Crystal  Space group  System  Functional  Remark  Result  experiment
PtPbSTe  R3m, #160  -  MACE-MPA-0 (machine-learned potential)  -  shear modulus (Hill average) 9.49 GPa; Young's modulus (Hill average) 26.96 GPa; elastic constant C11 88.87 GPa; elastic constant C12 40.36 GPa; elastic constant C13 53.03 GPa; elastic constant C33 53.52 GPa  -
PdFe2  Fmmm  -  PET-OMat-S (machine-learned potential)  -  shear modulus (Hill average) 20.11 GPa; Young's modulus (Hill average) 57.77 GPa; Poisson's ratio (Hill average) 0.436; longitudinal speed of sound in a polycrystal 4.404 km/s; transverse speed of sound in a polycrystal 1.484 km/s; elastic Debye temperature 212.6 K  -
Pb2CGe  Pmn21  -  PET-MAD-S 1.6 (machine-learned potential)  -  shear modulus (Hill average) 27.69 GPa; Young's modulus (Hill average) 71.37 GPa  -
CuRhAl  P3m1  -  MACE-MPA-0 (machine-learned potential)  -  shear modulus (Hill average) 55.07 GPa; Young's modulus (Hill average) 145.7 GPa; elastic constant C11 208.4 GPa; elastic constant C12 90.09 GPa; elastic constant C13 94.81 GPa; elastic constant C33 265.5 GPa  -
Na$_{2}$O  Pn$\bar{3}$m, #224  -  PET-OMAD-S+D3(BJ) (machine-learned potential)  -  shear modulus (Hill average) 16.82 GPa; Young's modulus (Hill average) 43.58 GPa; elastic constant C11 41.54 GPa; elastic constant C12 32.57 GPa; elastic constant C44 37.22 GPa; Poisson's ratio (Hill average) 0.296  -
CaMgNb2P4  P4/mmm  -  PBE  -  shear modulus (Hill average) 60.69 GPa; Young's modulus (Hill average) 153.8 GPa; elastic constant C11 235.3 GPa; elastic constant C12 42.77 GPa; elastic constant C13 43.18 GPa; elastic constant C33 260.9 GPa  -
ordered Ge$_{0.875}$Sn$_{0.125}$  Cm, #8  -  PBEsol  -  shear modulus (Hill average) 40.87 GPa; Young's modulus (Hill average) 100.6 GPa; Poisson's ratio (Hill average) 0.231; Vickers hardness (empirical estimate) 6.172 GPa; longitudinal speed of sound in a polycrystal 4.662 km/s; transverse speed of sound in a polycrystal 2.759 km/s  -
In3ScO6  R-3  R-3 order with 50% unlike pairs  SevenNet-0 (machine-learned potential)  -  shear modulus (Hill average) 56.31 GPa; Young's modulus (Hill average) 150.8 GPa; highest zone-centre vibration of the computed cell 574.2 cm⁻¹; energy relative to the R3 order 0.288 meV/atom; Poisson's ratio (Hill average) 0.339; longitudinal speed of sound in a polycrystal 6.100 km/s  -
ordered Mg$_{0.5}$Hg$_{0.5}$O  P3m1, #156  -  SevenNet-l3i5 (machine-learned potential)  -  shear modulus (Hill average) 27.11 GPa; Young's modulus (Hill average) 74.21 GPa; elastic constant C11 125.0 GPa; elastic constant C12 74.00 GPa; elastic constant C13 69.48 GPa; elastic constant C33 180.3 GPa  -
ZnO  P4$_{2}$/mnm, #136  -  PBE  -  shear modulus (Hill average) 34.71 GPa; Young's modulus (Hill average) 94.93 GPa; elastic constant C11 144.7 GPa; elastic constant C12 92.63 GPa; elastic constant C13 103.3 GPa  ZnO (P63mc): Young's modulus 123 GPa; ZnO (wurtzite, P63mc): shear modulus 46.3 GPa (single crystal, 298 K, Hill average from single-crystal constants, ultrasonic pulse)
ordered AlP$_{0.5}$As$_{0.5}$  P3m1, #156  -  GFN1-xTB (tight binding)  -  shear modulus (Hill average) 32.96 GPa; Young's modulus (Hill average) 85.21 GPa; elastic constant C11 116.7 GPa; elastic constant C12 51.74 GPa; elastic constant C13 35.47 GPa; elastic constant C33 137.2 GPa  -
Cu2InGaO4  P-3m1  -  MACE-MPA-0 (machine-learned potential)  -  shear modulus (Hill average) 43.82 GPa; Young's modulus (Hill average) 118.1 GPa; elastic constant C11 176.9 GPa; elastic constant C12 83.62 GPa; elastic constant C13 87.25 GPa; elastic constant C33 336.9 GPa  -
ordered Sn$_{0.25}$Si$_{0.75}$O$_{2}$  C2, #5  -  SevenNet-0 (machine-learned potential)  -  shear modulus (Hill average) 24.58 GPa; Young's modulus (Hill average) 43.55 GPa  -
HfNbN2  P-6m2  -  MACE-MPA-0 (machine-learned potential)  -  shear modulus (Hill average) 51.71 GPa; Young's modulus (Hill average) 141.8 GPa; elastic constant C11 223.9 GPa; elastic constant C12 169.9 GPa; elastic constant C13 122.1 GPa; elastic constant C33 391.1 GPa  -
Ga$_{5}$Sb$_{3}$Bi$_{2}$  R3m, #160  -  PET-OMat-S (machine-learned potential)  -  shear modulus (Hill average) 23.87 GPa; Young's modulus (Hill average) 59.27 GPa; elastic constant C11 74.08 GPa; elastic constant C12 22.60 GPa; elastic constant C13 17.61 GPa; elastic constant C33 80.02 GPa  -
Ga$_{3}$P$_{2}$As  P3m1, #156  -  PBEsol  -  shear modulus (Hill average) 49.72 GPa; Young's modulus (Hill average) 123.5 GPa; elastic constant C11 154.6 GPa; elastic constant C12 47.05 GPa; elastic constant C13 37.28 GPa  -
InAlO$_{3}$  R3m, #160  -  SevenNet-0 (machine-learned potential)  -  shear modulus (Hill average) 76.85 GPa; Young's modulus (Hill average) 201.6 GPa; elastic constant C11 272.1 GPa; elastic constant C12 144.2 GPa; elastic constant C13 122.7 GPa; elastic constant C33 283.9 GPa  -
Sc2GaInN4  P-42m  lattice parameters set to InGaAl2N4 values  SevenNet-l3i5+D3(BJ) (machine-learned potential)  -  shear modulus (Hill average) 27.69 GPa; Young's modulus (Hill average) 80.26 GPa; elastic constant C11 280.2 GPa; elastic constant C12 267.8 GPa; elastic constant C13 249.5 GPa; elastic constant C33 282.6 GPa  -
ScBi2GaO6  R3  -  SevenNet-l3i5 (machine-learned potential)  -  shear modulus (Hill average) 47.99 GPa; Young's modulus (Hill average) 124.5 GPa; elastic constant C11 202.4 GPa; elastic constant C12 103.8 GPa; elastic constant C13 49.27 GPa; elastic constant C33 141.8 GPa  -
ordered Al$_{0.2}$Ga$_{0.8}$As  I$\bar{4}$, #82  -  PET-OMat-S+D3(BJ) (machine-learned potential)  -  shear modulus (Hill average) 39.72 GPa; Young's modulus (Hill average) 99.66 GPa; Poisson's ratio (Hill average) 0.255; Vickers hardness (empirical estimate) 5.997 GPa; longitudinal speed of sound in a polycrystal 4.947 km/s; transverse speed of sound in a polycrystal 2.838 km/s  -
CuGaSeTe  P3m1, #156  -  PET-MAD-S 1.6 (machine-learned potential)  -  shear modulus (Hill average) 24.21 GPa; Young's modulus (Hill average) 63.23 GPa; elastic constant C11 95.18 GPa; elastic constant C12 43.72 GPa; elastic constant C13 26.58 GPa; elastic constant C33 105.0 GPa  -
Rb2PtH6  Fm-3m  -  r2SCAN  -  shear modulus (Hill average) 7.71 GPa; Young's modulus (Hill average) 19.95 GPa; elastic constant C11 25.85 GPa; elastic constant C12 11.25 GPa; elastic constant C44 7.99 GPa  -
RuCoNiSi6  I4mm  -  SevenNet-0 (machine-learned potential)  -  shear modulus (Hill average) 13.70 GPa; Young's modulus (Hill average) 39.93 GPa; elastic constant C11 168.2 GPa; elastic constant C12 138.1 GPa; elastic constant C13 152.4 GPa; elastic constant C33 185.6 GPa  -
ordered Ga$_{0.5}$Al$_{0.5}$P  P$\bar{4}$m2, #115  -  PET-OMAD-S (machine-learned potential)  -  shear modulus (Hill average) 43.53 GPa; Young's modulus (Hill average) 110.7 GPa; elastic constant C11 147.6 GPa; elastic constant C12 32.63 GPa; elastic constant C13 60.88 GPa; elastic constant C33 120.3 GPa  -
Au2Ni3Sb2  Cm  -  MACE-MPA-0 (machine-learned potential)  -  shear modulus (Hill average) 29.26 GPa; Young's modulus (Hill average) 80.08 GPa; Poisson's ratio (Hill average) 0.368; longitudinal speed of sound in a polycrystal 3.538 km/s; transverse speed of sound in a polycrystal 1.615 km/s; elastic Debye temperature 209.9 K  -
hexagonal-diamond Ge  P6$_{3}$/mmc, #194  -  Tersoff (force field)  -  shear modulus (Hill average) 58.08 GPa; Young's modulus (Hill average) 138.8 GPa; energy relative to the P43212 structure -484.7 meV/atom; Poisson's ratio (Hill average) 0.195; Vickers hardness (empirical estimate) 8.770 GPa; longitudinal speed of sound in a polycrystal 5.362 km/s  Ge (Fd-3m): shear modulus 54.8 GPa, Young's modulus 130 GPa, longitudinal speed of sound 5400 m/s, or 5.4 km/s; Ge (diamond cubic, Fd-3m): Poisson's ratio 0.278 (125 to 375 K); Ge (diamond, Fd-3m): Vickers hardness 780 kgf/mm²
Ti4AgCu3  Amm2  -  EAM (force field)  doubtful: it relaxed to a cell whose proportions differ from the given one's by over 8%  shear modulus (Hill average) 27.95 GPa; Young's modulus (Hill average) 76.47 GPa  -
FeMn$_{2}$Ni  P4/mmm, #123  -  PET-OMat-S (machine-learned potential)  not the ground state  shear modulus (Hill average) 116.7 GPa; Young's modulus (Hill average) 235.8 GPa; elastic constant C11 165.0 GPa; elastic constant C12 31.99 GPa; elastic constant C13 36.74 GPa; elastic constant C33 181.9 GPa  -
SbIn  Pm$\bar{3}$m, #221  at the lattice parameters of RhIn  PBE  doubtful  shear modulus (Hill average) 48.73 GPa; Poisson's ratio (Hill average) 0.431  unstrained SbIn (F-43m): Poisson's ratio 0.298 (isotropic average of measured elastic constants); unstrained SbIn (zincblende, F-43m): shear modulus 24.2 GPa (isotropic polycrystal average)
TaNbMo$_{2}$Al$_{12}$  Pmmm, #47  -  MACE-MPA-0 (machine-learned potential)  -  shear modulus (Hill average) 100.6 GPa; Young's modulus (Hill average) 249.2 GPa; Poisson's ratio (Hill average) 0.238; longitudinal speed of sound in a polycrystal 7.317 km/s; transverse speed of sound in a polycrystal 4.289 km/s; elastic Debye temperature 574.3 K  -
Li$_{4}$AuCuSb$_{2}$  R3m, #160  -  optB88-vdW  -  shear modulus (Hill average) 25.22 GPa; Young's modulus (Hill average) 65.46 GPa; elastic constant C11 104.1 GPa; elastic constant C12 34.83 GPa; elastic constant C13 21.68 GPa; elastic constant C33 121.8 GPa  -
CdNi$_{3}$O$_{4}$  Pm$\bar{3}$m, #221  -  CHGNet 0.3.0 (machine-learned potential)  -  shear modulus (Hill average) 53.25 GPa; Young's modulus (Hill average) 146.3 GPa; elastic constant C11 289.5 GPa; elastic constant C12 143.8 GPa; elastic constant C44 43.08 GPa; Poisson's ratio (Hill average) 0.373  -